Computed values

Experimentally, MgO (Fm-3m) has a volume of 9.34 Å³/atom (300 K, diffraction). We ran DFT (LDA) on zinc-blende MgO and found that its volume per atom is 12 A^3/atom.
In the lab, TaS2 (P63/mmc) shows a work function of 5.6 eV. When a nanosheet of 6R-TaS2 (4 layers) is calculated with optB88-vdW (remark: doubtful), the WF is 6.2 eV.
We ran DFT (r2SCAN) on WMoO4Cl4 [Pm] (remark: doubtful: it includes the strain energy of another functional's geometry) and found that its formation energy is -1.7 eV per atom.
When a nanosheet of GeO [P4/nmm] (3 layers) is calculated with rev-vdW-DF2, the cleavage energy is 0.5 J/m2.
We ran DFT (LDA) on a neutral missing silicon atom (VSi) in Ge3Si [P63mc] (32-atom cell, Ge-rich) (remark: doubtful) and found that its formation energy E_f is 2.3 eV.
We ran DFT-PBE on the (11-20) surface of RbLuOS [R3m] (3.7 Å film) and found that its mean NN distance is 2.376 Å, its separation of the film's two opposite outermost atomic planes is 2.902 Å and its minimum distance between any two atoms is 2.056 Å.
We ran DFT-PBE on a nanosheet of WNbSe4 [C2/m] (2 layers) and found that its DOS near E_F (about ±0.2 eV) is 0.544 states/eV per atom.
When a neutral missing oxygen atom (VO) (site 2 of 16) in Mo4SrBa3O16 [P1] (24-atom cell) is calculated with DFT-PBEsol, the mean radial shift ⟨Δr⟩ of the defect's first neighbours (negative if inward) is 0.057 Å and the largest displacement magnitude among host-lattice atoms is 0.253 Å.
We ran BLYP on Hf4Se3S5 [Cm] (remark: doubtful: it includes the strain energy of another functional's geometry) and found that its formation energy is -1.6 eV per atom.
We ran DFT-PBEsol on a substitutional cadmium impurity at the lanthanum site (CdLa) in hexagonal La2O2S (1 in 12) (remark: doubtful) and found that its doped-site bond distance d_avg, averaged over the 4 nearest neighbours is 2.403 Å.
We ran DFT-PBEsol on the (11-20) surface of w-BN [P63mc] (5.1 Å film) (remark: doubtful: it includes the strain energy of another functional's geometry) and found that its surface energy γ is 2.4 J/m2.
Experiment gives NbC (Fm-3m) a work function of 4.1 eV. When a (001) slab of rock-salt NbC [Fm-3m] (8.9 Å film) is calculated with DFT-PBEsol, the WF is 3.7 eV.
We ran PBE+U on NiAuO2 [P-4m2] and found that its DOS near E_F (about ±0.4 eV) is 0.323 states/eV per atom.
We ran PBEsol+D3(BJ) on a (11-20) slab of Cd3SSeTe [P3m1] (6.6 Å film) and found that its ionisation energy is 5.6 eV.
When a neutral missing oxygen atom (VO) in cubic WO3 (32-atom cell) is calculated with DFT-PBEsol (remark: doubtful: the moment doesn't fit the electron count, so bands are partly filled on this k-mesh), the M_tot per cell is 0.656 μ_B and the maximum site-projected spin moment is 0.128 μ_B.
We ran DFT-PBE on a (100) slab of Ga3AsSb2 [Imm2] (4.3 Å film) and found that its surface energy γ is 0.4 J/m2.
We ran DFT-PBE on a film with its surfaces parallel to the (001) planes of MgTe (about 12 Å thick, with S for the outermost Te) and found that its calculated direct gap E_g,dir is 1.125 eV.
When a (110) slab of Cu2TiZr [P4/mmm] (8.9 Å film) is calculated with DFT-PBE, the WF is 3.8 eV.
We ran DFT-PBEsol on a (001) slab of NiB [Cmcm] (8.9 Å film) and found that its WF is 5.3 eV.
When NbTiO4 [Cmmm] is calculated with DFT-PBEsol, the formation energy is -2.9 eV per atom.
We ran optB88-vdW on ScInLa2O6 [R3] and found that its conduction-band effective mass is 0.75 m_0.
When a neutral missing carbon atom (VC) (site 2 of 3) in Mo2Ti2C3 [R3m] (28-atom cell, from the pure elements) is calculated with LAK (remark: doubtful: it includes the strain energy of another functional's geometry), the formation energy E_f is 1.3 eV.
We ran DFT-PBE on CuPt-ordered Ga2AsSb and found that its volume per atom is 27 A^3/atom.
When a (001) slab of Au2Cu [C2/c] (9.1 Å film) is calculated with PET-MAD-S 1.6 (machine-learned potential), the surface energy γ is 1.0 J/m2.